Simulation summary

MACE-MPA-0 (machine-learned potential) predicts that Be2SnGeBi4 in I-4, No. 82 has a formation energy per atom of 0.2 eV atom⁻¹.
SevenNet-l3i5 (machine-learned potential) predicts that LaCuO3 in R-3c (-3% uniaxial strain along [0001]) has a cell volume per atom of 12 Å3/atom. When unstrained LaCuO3 (R-3c) is measured, the volume is 11.54 Å³/atom (diffraction).
r2SCAN predicts that β-silver aluminate (biaxially strained by +1% in the (001) plane) has a unit cell dimension a of 5.446 Å, a lattice parameter b of 7.038 Å, a c of 5.358 Å, a D_calc of 5.397 g/cc, a mean distance to the closest neighbouring atom of 1.909 Å and a minimum distance from O to its nearest neighbors of 1.756 Å. As measured, AgAlO2 (Pna21) has a = 5.431, b = 6.98, c = 5.375 Å (diffraction, on the paper's own axes).
PBEsol predicts that Mg2Pb2ZnSe5 in Imm2, No. 44 has a D_calc of 5.141 g/cc, a mean distance to the closest neighbouring atom of 2.621 Å, a unit cell dimension a of 4.287 Å, a lattice parameter b of 4.303 Å, a c of 32.33 Å and a mean distance d_avg of the 4 nearest atoms from the Pb site of 2.918 Å.
SevenNet-l3i5 (machine-learned potential) gives Mo2TiCrN4 in Imma, No. 74 a polycrystalline shear modulus in the Voigt-Reuss-Hill approximation of 40.02 GPa, a VRH Young's modulus of 114.5 GPa, a ν_H of 0.431, a v_L (polycrystal) of 6.648 km/s, a v_t (polycrystal) of 2.318 km/s and a Debye temperature from elastic constants of 367.9 K.
PBEsol predicts that Fe4CoGa2 in R-3m, No. 166 has a D(E) averaged from about 0.2 eV below to about 0.2 eV above E_F of 0.802 states/eV per atom, a spin polarisation of the electronic states near the Fermi level of -20.37 %, a maximum local spin moment of 2.156 μB, a MAE (positive for easy axis) of 0.067 meV/atom, a magnetocrystalline anisotropy constant K (K > 0 for an easy axis) of 0.936 MJ/m³ and an atomic orbital magnetic moment (most magnetic element) of 0.046 μB.
r2SCAN predicts that MgHf3N4 in Pm-3m has a D(E) averaged from about 0.2 eV below to about 0.2 eV above E_F of 0.147 states/eV per atom, a polycrystalline shear modulus in the Voigt-Reuss-Hill approximation of 187.8 GPa, a VRH Young's modulus of 453.9 GPa, a stiffness matrix element C11 of 535.2 GPa, a stiffness matrix element C12 of 121.6 GPa and a stiffness matrix element C44 of 176.1 GPa.
PBEsol gives Fe2Co9Pd in P3m1, No. 156 (-2% axial strain in the [0001] direction) a unit cell dimension a of 2.511 Å, a c of 23.77 Å, a D_calc of 9.579 g/cc, a mean distance to the closest neighbouring atom of 2.420 Å, a minimum distance from Pd to its nearest neighbors of 2.511 Å and a longest Pd bond length in the first coordination shell of 2.622 Å.
PBEsol predicts that Sc2Al3InN6 in P1 has a calculated band-gap energy of 2.9 eV.
HSE06 predicts that NiAu2 in C2/m has a D(E) averaged from about 0.2 eV below to about 0.2 eV above E_F of 0.247 states/eV per atom, a spin polarisation of the electronic states near the Fermi level of -14.26 % and a maximum local spin moment of 0.960 μB.
PET-MAD-S 1.6 (machine-learned potential) predicts that YScSe in P4/nmm, No. 129 has a wavenumber of the lowest-lying optical phonon at the Brillouin zone centre (negative if imaginary) of 102.7 1/cm.
PBEsol predicts that Cu2MnGeS4 in I-42m, No. 121 has a magnetic moment of 0.6 μB per atom.
BLYP predicts that Rh7Au in Fm-3m, No. 225 has a D(E) averaged from about 0.2 eV below to about 0.2 eV above E_F of 1.812 states/eV per atom.
r2SCAN gives In4Al3P4As3 in R3m (at 1.5 GPa) a dilatation ΔV/V of -1.998 %.
HSE06 predicts that ordered In0.25Al0.75P in Amm2, No. 38 (biaxially strained by -1% in the (100) plane) has a calculated smallest valence-to-conduction band gap at the same k-point of 2.252 eV.
GAM predicts that HoSe (holmium monoselenide) in I4/mmm, No. 139 (+2% axial strain in the [100] direction) has a cell volume per atom of 29 Å3/atom. When unstrained HoSe (Fm-3m) is measured, the volume is 22.91 Å³/atom (diffraction).
HSE06+D3 gives Ar (argon) in Fm-3m, No. 225 (pressurized to 4.5 GPa) a m_e* of 0.48 m0. In the lab, Ar (solid, Fm-3m) at ambient pressure shows an electron mass of 0.45 m_e (from Wannier series of CH3I impurity, impurity exciton spectra).
LDA predicts that Li2HgSiS2Se2 in Fmm2, No. 42 has a cell volume per atom of 21 Å3/atom.
PBEsol+SOC gives Ce2CuRuSi2 in P-4m2, No. 115 (remark: doubtful: the run may have ended in a false, metastable or unconverged electronic or spin state) a D(E) averaged from about 0.2 eV below to about 0.2 eV above E_F of 2.171 states/eV per atom, a maximum local spin moment of 0.475 μB and a largest orbital moment magnitude on any atom of 0.263 μB.
r2SCAN gives Zr4Pt7Ge6 in Im-3m, No. 229 (pressurized to 10 GPa) a cell volume per atom of 16 Å3/atom.
HSE06 gives Ti4Co3IrBi4 in P-43m, No. 215 a calculated smallest valence-to-conduction band gap at the same k-point of 0.879 eV and a 50th-percentile optical transition energy of 3.679 eV.
PBEsol gives Au7In2Ga2 in C2/m, No. 12 (biaxially strained by -1% in the (001) plane) a cell volume per atom of 19 Å3/atom.
optB88-vdW gives Hf3Rh2PdAl3 in P-62m, No. 189 a D(E) averaged from about 0.2 eV below to about 0.2 eV above E_F of 0.466 states/eV per atom.
HSE06+D3(BJ) predicts that TiPtO4 in Cmmm, No. 65 (remark: doubtful: it includes the strain energy of another functional's geometry) has a formation energy per atom of -1.8 eV atom⁻¹.